Calculated properties

When AgVO3 (C2/c) is measured, the volume is 14.08 Å³/atom (diffraction). When α-AgVO₃ in C2/c, monoclinic is calculated with r2SCAN+rVV10, the V/N is 14.7 Å^3/atom.

When TiTcI₂Cl₆ in Cmmm, orthorhombic is calculated with r2SCAN+rVV10, the V/N is 28.2 Å^3/atom.

We ran DFT (r2SCAN) on SrPt in Fd3̄m, cubic and found that its ΔHf is -0.45 eV per atom.

We ran DFT-PBE on Hf(TeO₃)₂ in P2₁/c, monoclinic and found that its V/N is 21.6 Å^3/atom.

When Cd₃ZnTe₂Se₂ in P2₁, monoclinic is calculated with hybrid DFT (HSE06), the calculated electronic band gap is 1.65 eV.

We ran optB86b-vdW on CsSnAs in P6₃mc, hexagonal and found that its calculated electronic band gap is 0.39 eV.

We ran DFT (r2SCAN) on PbGeF₆ in Fm3̄m, cubic and found that its V/N is 19.2 Å^3/atom.

When LuPt₆AgB₂ in P6/mmm, hexagonal is calculated with DFT (r2SCAN), the net magnetic moment μ is 0.00 Bohr magnetons per atom.